kesterite-type SnZnCu<sub>2</sub>S<sub>4</sub>, temperature: 300
functional: Boltzmann equation in the hybrid HSE06
HSE06-BTE ⟨κ<sub>l</sub>⟩ at 300 K: 8.58 W/mK
lowest principal lattice thermal conductivity (LTC) at 300 K from an HSE06 phonon BTE calculation: 8.35 W/mK
κ<sub>L</sub> anisotropy (max/min) at 300 K from the HSE06 phonon BTE: 1.08
mean relative phonon linewidth at 300 K (BTE, HSE06): 2.76 %
expt.: thermal conductivity 5.1 W/(m K) (single crystal, 295 K, 3-omega method)

V<sub>2</sub>AgO<sub>6</sub> (No. 2), temperature: 300
functional: Boltzmann equation in the hybrid HSE06
remark: without scattering by spins
HSE06-BTE ⟨κ<sub>l</sub>⟩ at 300 K: 3.88 W/mK
lowest principal lattice thermal conductivity (LTC) at 300 K from an HSE06 phonon BTE calculation: 1.93 W/mK
κ<sub>L</sub> anisotropy (max/min) at 300 K from the HSE06 phonon BTE: 3.07

SnZrSe<sub>4</sub> (No. 44), temperature: 300
functional: Boltzmann equation in the hybrid HSE06+D3
HSE06-BTE ⟨κ<sub>l</sub>⟩ at 300 K: 3.71 W/mK
lowest principal lattice thermal conductivity (LTC) at 300 K from an HSE06 phonon BTE calculation: 1.28 W/mK
κ<sub>L</sub> anisotropy (max/min) at 300 K from the HSE06 phonon BTE: 4.53
mean relative phonon linewidth at 300 K (BTE, HSE06): 2.40 %
HSE06 BTE fraction of phonon thermal conductivity arising from intermode tunneling at 300 K: 2.00 %

Sb<sub>2</sub>TeSe<sub>2</sub> (No. 160), temperature: 300
functional: Boltzmann equation in the hybrid HSE06+D3
HSE06-BTE ⟨κ<sub>l</sub>⟩ at 300 K: 1.43 W/mK
lowest principal lattice thermal conductivity (LTC) at 300 K from an HSE06 phonon BTE calculation: 0.85 W/mK
κ<sub>L</sub> anisotropy (max/min) at 300 K from the HSE06 phonon BTE: 2.03
mean relative phonon linewidth at 300 K (BTE, HSE06): 4.56 %
HSE06 BTE fraction of phonon thermal conductivity arising from intermode tunneling at 300 K: 14.82 %

HgCu<sub>2</sub>SiSe<sub>3</sub>S (No. 8), temperature: 300
functional: Boltzmann equation in the hybrid HSE06
HSE06-BTE ⟨κ<sub>l</sub>⟩ at 300 K: 1.44 W/mK
lowest principal lattice thermal conductivity (LTC) at 300 K from an HSE06 phonon BTE calculation: 1.24 W/mK
κ<sub>L</sub> anisotropy (max/min) at 300 K from the HSE06 phonon BTE: 1.26
mean relative phonon linewidth at 300 K (BTE, HSE06): 4.34 %
HSE06 BTE fraction of phonon thermal conductivity arising from intermode tunneling at 300 K: 7.08 %

chalcopyrite MgSiAs2 (I-42d), temperature: 300
functional: Boltzmann equation in the hybrid HSE06
HSE06-BTE ⟨κ<sub>l</sub>⟩ at 300 K: 19.97 W/mK
lowest principal lattice thermal conductivity (LTC) at 300 K from an HSE06 phonon BTE calculation: 19.94 W/mK
κ<sub>L</sub> anisotropy (max/min) at 300 K from the HSE06 phonon BTE: 1.00
mean relative phonon linewidth at 300 K (BTE, HSE06): 0.53 %
HSE06 BTE fraction of phonon thermal conductivity arising from intermode tunneling at 300 K: 0.63 %

AlGaAg<sub>2</sub>Se<sub>2</sub>S<sub>2</sub> (No. 5), temperature: 300
functional: Boltzmann equation in the hybrid HSE06
HSE06-BTE ⟨κ<sub>l</sub>⟩ at 300 K: 0.997 W/mK
lowest principal lattice thermal conductivity (LTC) at 300 K from an HSE06 phonon BTE calculation: 0.91 W/mK
κ<sub>L</sub> anisotropy (max/min) at 300 K from the HSE06 phonon BTE: 1.25
mean relative phonon linewidth at 300 K (BTE, HSE06): 4.10 %
HSE06 BTE fraction of phonon thermal conductivity arising from intermode tunneling at 300 K: 11.02 %

orthorhombic SiSe<sub>2</sub> (No. 72), temperature: 300
functional: Boltzmann equation in the hybrid HSE06+D3
HSE06-BTE ⟨κ<sub>l</sub>⟩ at 300 K: 6.31 W/mK
lowest principal lattice thermal conductivity (LTC) at 300 K from an HSE06 phonon BTE calculation: 1.16 W/mK
κ<sub>L</sub> anisotropy (max/min) at 300 K from the HSE06 phonon BTE: 14.20
mean relative phonon linewidth at 300 K (BTE, HSE06): 1.75 %
HSE06 BTE fraction of phonon thermal conductivity arising from intermode tunneling at 300 K: 1.93 %